First-principles data

Task: estimate the DFT (PBEsol) result for Mn6ZnGeC2 in P4/mmm (+6.75% shear strain between [100] and [001]).
Answer: magnetization M 0.9 Bohr magnetons per atom

Q: What does PBE+D3(BJ) give for S2 Se2 Sn1 Ta1 in P3m1?
A: The formation energy from the elements is -0.5 eV per atom.

Q: What does Stillinger-Weber (force field) give for ordered Hg0.2Zn0.8Se0.6Te0.4 in R3m?
A: The lowest optical phonon frequency at Γ (imaginary shown as negative) is 30.70 cm⁻¹.

Task: estimate the PBE+D4 result for epsilon-indium monoselenide (-3% biaxial strain in the (0001) plane).
Answer: average volume per atom 28 Å³ per atom

Task: estimate the DFT (PBEsol) result for cubic SnTiO3.
Answer: Hill-averaged shear modulus GH 93.12 GPa, VRH Young's modulus 240.5 GPa, elastic tensor component C11 321.8 GPa, elastic tensor component C12 127.6 GPa and elastic tensor component C44 90.54 GPa

Task: estimate the PET-OMAD-S (machine-learned potential) result for ordered Ge0.25Si0.75O2 in P-4.
Answer: average volume per atom 15 Å³ per atom

Q: What does DFT (PBEsol) give for gallium in Im-3m?
A: The mass density is 6.394 g/cc, the average nearest-neighbor distance is 2.865 Å, the unit-cell parameter a is 3.308 Å and the minimum nearest-neighbour distance for Ga is 2.865 Å.
In the lab, Ga (orthorhombic, Cmce) shows a density of 5.9 g/cm³ (293 K).

Q: What does vdW-DF give for ordered Hf0.25Zr0.75S2 in P-4m2 (remark: without LO-TO splitting)?
A: The ω_max(Γ) is 370 cm⁻¹.

Task: estimate the HSE06@PBE result for ordered Ga0.5Al0.5Sb in Cm.
Answer: calculated bandgap energy 1.1 eV

Task: estimate the rev-vdW-DF2 result for N6 Ta5 V1 in P-6 (+0.5% uniaxial strain along [1-100]).
Answer: density of states N(E) averaged over approximately EF ± 0.4 eV 0.176 states/eV per atom

Task: estimate the DFT (PBE) result for ordered SrZr0.5Hf0.5O3 in Amm2 (at 2 GPa).
Answer: first-shell O bond distance (max.) 2.106 Å and relative volume change -1.317 %

Q: What does Stillinger-Weber (force field) give for Zn4S3Se in P3m1?
A: The average volume per atom is 21 Å³ per atom.

Task: estimate the DFT-LDA result for a 2D sheet of ordered GeS1.5Se0.5.
Answer: calculated minimum vertical band gap 0.289 eV

Task: estimate the DFT (PBE) result for Au1 Pt1 in P4/mmm (+1% biaxial strain in the (110) plane, other dimensions held).
Answer: lowest optical phonon frequency at Γ (imaginary shown as negative) 83.13 cm⁻¹

Task: estimate the GFN1-xTB (tight binding) result for Ir1 Ni3 Si4 in Pm (+2% biaxial strain in the (100) plane) (remark: doubtful: it relaxed to a cell whose proportions differ from the given one's by over 8%).
Answer: elastic strain energy 4.756 meV per atom and average in-plane normal stress (+ tensile, − compressive) 2.331 GPa

Q: What does DFT (PBE) give for ordered GeS0.75Se0.25 in R-3m (at 1.5 GPa)?
A: The average volume per atom is 20 Å³ per atom.

Q: What does PET-MAD-S 1.6+D3(BJ) (machine-learned potential) give for YScSi2O7 in C2 (+3.6% shear strain between [010] and [100])?
A: The elastic strain energy is 2.942 meV per atom and the τ_shear is 2.157 GPa.

Task: estimate the MACE-MPA-0 (machine-learned potential) result for iron diantimonide in I4/mcm (-1% uniaxial strain along [001]).
Answer: average volume per atom 20 Å³ per atom
In experiments on unstrained FeSb2 (Pnnm), the volume is 20.32 Å³/atom (diffraction).

Task: estimate the DFT (PBEsol) result for lanthanum tantalate in Cmc21 (at 6 GPa).
Answer: average volume per atom 13 Å³ per atom
In experiments on LaTaO4 (Cmc21) at ambient pressure, the volume is 13.72 Å³/atom (diffraction).

Q: What does DFT (PBEsol) give for Al1 Mg1 in Imma?
A: The average volume per atom is 19 Å³ per atom.

Task: estimate the PET-MAD-S 1.6 (machine-learned potential) result for lead zirconate in P4mm (-2.25% biaxial strain in the (001) plane, other dimensions held) (remark: without LO-TO splitting).
Answer: ω_max(Γ) 608 cm⁻¹

Q: What does DFT (PBEsol) give for Bi2 Ca1 in Cmcm?
A: The formation energy from the elements is -0.6 eV per atom.

Q: What does MACE-MPA-0 (machine-learned potential) give for YScAlN3 in Amm2 (at 8 GPa)?
A: The average volume per atom is 12 Å³ per atom.

Q: What does PET-MAD-S 1.6 (machine-learned potential) give for ordered Si0.5Ge0.5 in Pmna (-1% biaxial strain in the (001) plane)?
A: The average volume per atom is 21 Å³ per atom.

Task: estimate the DFT (PBE) result for aluminum tantalate in I-4m2 (-1% biaxial strain in the (001) plane).
Answer: unit-cell parameter a 3.800 Å, lattice constant c 9.697 Å, mass density 6.449 g/cc, average nearest-neighbor distance 1.947 Å, minimum first-shell coordination distance d_min of O 1.943 Å and first-shell O bond distance (max.) 2.017 Å
As measured, unstrained AlTaO4 (alumotantite, Pbcn) has a density of 7.47 g/cm³.

Q: What does DFT (PBE) give for PbHfO3 in I4/m?
A: The average volume per atom is 18 Å³ per atom.
In the lab, PbHfO3 (Pbam) shows a volume of 14.12 Å³/atom (diffraction).

Q: What does DFT (PBE) give for Ti4AlN3 in P63/mmc?
A: The formation energy from the elements is -1.5 eV per atom.

Task: estimate the HSE06@PBE result for KI in Fm-3m (-1.5% uniaxial strain along [110]).
Answer: calculated bandgap energy 4.9 eV
Experiment gives unstrained KI (rocksalt, Fm-3m) a band gap of 6.2 eV.

Task: estimate the TPSS result for Pb1 S1 Se1 Sn1 in Pm (-1.5% uniaxial strain along [010]) (remark: doubtful: the k-points may have missed a band edge, or a crossing of bands).
Answer: hole effective mass (harmonic mean over directions) 0.499 m₀

Task: estimate the DFT-LDA result for rutile tin dioxide in P42/mnm.
Answer: lowest optical phonon frequency at Γ (imaginary shown as negative) 57.96 cm⁻¹

Q: What does AM05 give for rock-salt tantalum carbide in Fm-3m?
A: The average volume per atom is 11 Å³ per atom.
In experiments on TaC (Fm-3m), the volume is 11.04 Å³/atom (diffraction).

Task: estimate the rev-vdW-DF2 result for cubic perovskite barium bismuthate (remark: doubtful: it includes the strain energy of another functional's geometry).
Answer: E − E(C2/m) 29.16 meV per atom